crystal, symmetry, case, theory, remark, result, expt.
NbTe2, R-3c, -, r²SCAN+D4, -, bulk modulus 27 GPa, -
LiCaMgAl2SbTe4, "P1, #1", -, r²SCAN+rVV10, -, volume 32.9 Å³ per atom, -
NaYZn2S4, "P-3m1, #164", -, "the study of doping limits (r²SCAN+rVV10, against HSE06's band edges)", -, p-type doping limit above the valence-band top 0.36 eV; n-type doping limit below the conduction-band bottom 0.24 eV, -
fcc Sr, -, -, r²SCAN+rVV10, -, largest atomic moment 0.06 μB; magnetisation 0.04 T; size of the spin polarisation at Fermi level 3 %; lead of parallel spins over the best other order 7.9 meV per magnetic atom, -
MgHfI3Cl3, "R3, #146", S dopant on a Cl site (SCl), "r²SCAN+rVV10, against HSE06's band edges", -, "dopant acceptor level above the valence-band top 1.08 eV; defect's deepest level, from the nearer band edge 1.08 eV", -
Mg3NiO4, Pmmn, -, r²SCAN+U, -, volume 10.1 Å³ per atom, -
HgIn2SnSe2S4, "I4_1/amd, #141", (110) face, r²SCAN+rVV10, -, surface energy 0.44 J/m², -
CsGaTe2, I4/mcm, -, DFT (r2SCAN), -, density 5.01 g/cm³; energy above competing phases 45 meV/atom; cohesive energy 2.88 eV/atom, -
Mo4N5, "P6_3mc, #186", -, DFT (r2SCAN), -, shear modulus 198 GPa; Young's modulus 502 GPa, -
CsTlTi2O5, "P2_1/c, #14", Al dopant on a Ti site (AlTi), "r²SCAN, against HSE06's band edges", -, "defect's donor level, below the conduction-band bottom 3.20 eV; defect's acceptor level, above the valence-band top 1.44 eV; defect's deepest level, from the nearer band edge 1.44 eV", -
NaY4GaS4, "I4/m, #87", (001) face, RPBE, "on (001), N next to Y, H to Ga and Y", barrier to splitting gaseous NH3 in RPBE 0.16 eV; barrier to splitting adsorbed NH3 in RPBE 0.85 eV; transition-state energy for splitting NH3 in RPBE 0.16 eV; energy of NH3's fragments side by side in RPBE -0.79 eV, -
Li2Mg3Mo5N10, R3m, -, DFT (r2SCAN), -, net magnetic moment 0.00 μB per atom, -
SrLaNiO4, "Cmcm, #63", -, DFT (r2SCAN), -, largest atomic moment 0.82 μB; magnetisation 0.00 T; lead of parallel spins over the best other order -14 meV per magnetic atom, -
In2V3Cl8, "P6_3mc, #186", -, r²SCAN+rVV10, the magnetic order is undecided, largest atomic moment 2.43 μB; magnetisation 0.00 T; lead of parallel spins over the best other order -39 meV per magnetic atom, -
TiTcO4, "P-42_1m, #113", -, DFT (r2SCAN), -, density 5.40 g/cm³; energy above competing phases 8 meV/atom; cohesive energy 6.21 eV/atom, -
PbAl4O7, "C2/c, #15", -, DFT (r2SCAN), -, net magnetic moment 0.00 μB per atom, -
K2Ba3Zr2Nb14O23F2, I4/mmm, (001) surface, DFT (r2SCAN), -, surface energy 0.21 J/m², -
TiPt5Al, "P4/mmm, #123", -, DFT (r2SCAN), -, net magnetic moment 0.00 μB per atom, -
Fe2Pt3Bi, I4/mmm, (001) surface, DFT (r2SCAN), -, work function 3.81 eV, -
cubic Laves phase CaAl2, -, -, DFT (r2SCAN), -, shear modulus 47 GPa; Young's modulus 112 GPa, Young's modulus 85.5 GPa (nanoindentation)
Sc4SiTe4, "I4/m, #87", "(001) face, slab: large", RPBE, -, adsorption energy of N by RPBE -0.78 eV, -
CaY2Be2P4ON10, "Pc, #7", -, DFT (r2SCAN), -, computed band gap 3.55 eV, -
BiAsO3, P-1, (013) surface, DFT (r2SCAN), -, surface energy 0.30 J/m², -
double perovskite LiLa2SbO6, -, O monovacancy (VO), "the study of a defect (r²SCAN, against HSE06's band edges)", -, "defect's formation energy in mid-gap, under the growth that favours it 1.43 eV", -